First-principles data

| Compound | Symmetry | experimental value | Theory | E_f [eV/atom] |
|---|---|---|---|---|
| rhombohedral Fe8Co2Ga intermetallic | R3m, rhombohedral | - | r2SCAN | -0.12 |
| tetragonal LaNi4P3 (lanthanum nickel phosphide) | P4/mmm, tetragonal | - | r2SCAN | -0.83 |
| Nb3N2 | R-3c | - | r2SCAN | -1.13 |
| triclinic NiTaO3 (nickel tantalum oxide) | P-1, triclinic | - | r²SCAN+U | -2.23 |
| cubic Ca6RuO8 (calcium ruthenium oxide) | Fm-3m, cubic | - | r2SCAN | -2.83 |
| SbAsSe3 | Pnma | - | r²SCANh | -0.18 |
| inverse spinel Fe2MgO4 | P4_122, tetragonal | Fe2MgO4 (Fd-3m): formation enthalpy -1438 kJ/mol (298 K) | r2SCAN | -2.08 |
| orthorhombic Fe5B6 (iron boride) | Cmmm, orthorhombic | - | r2SCAN | -0.19 |
| trigonal Ru6Ga5Ge (ruthenium gallium germanide) | P-3m1, trigonal | - | r2SCAN | -0.32 |
| Hf3SiO8 | C2 | - | HSE06 | -3.41 |
| orthorhombic N3SO2F | P2_12_12_1, orthorhombic | - | r²SCAN+rVV10 | -0.49 |
| rhombohedral ScIn2Te4 (scandium indium telluride) | R-3m, rhombohedral | - | r²SCAN+rVV10 | -0.71 |
| trigonal ZrGe2O6 | P-31m, trigonal | - | r²SCAN+rVV10 | -2.51 |
| rhombohedral Hg2In2Te (mercury indium telluride) | R-3m, rhombohedral | - | r²SCAN+rVV10 | -0.17 |
| hexagonal Sc2InN (scandium indium nitride) | P6_3/mmc, hexagonal | - | r2SCAN | -1.33 |
| Zr2AlC MAX phase | P63/mmc | - | r2SCAN | -0.74 |
| rhombohedral ScIn3S6 (scandium indium sulfide) | R3, rhombohedral | - | r²SCAN+rVV10 | -1.11 |
| ScTaC | P-3m1 | - | r2SCAN | -0.63 |
| SrPdCu | Imma | - | r2SCAN | -0.36 |
| monoclinic Ho5AsS5 | C2/m, monoclinic | - | r2SCAN | -2.27 |
| monoclinic Bi2Se3O10 | C2/c, monoclinic | - | r²SCANh | -0.99 |
| orthorhombic Y2GeAs | Cmcm, orthorhombic | - | r2SCAN | -1.38 |
| Tl2Te3O7 | P-1 | - | HSE06 | -0.91 |
| tetragonal ErPO4 | I4_1/amd, tetragonal | formation enthalpy -1985 kJ/mol (powder, 298 K, oxide-melt drop solution calorimetry) | r2SCAN | -3.34 |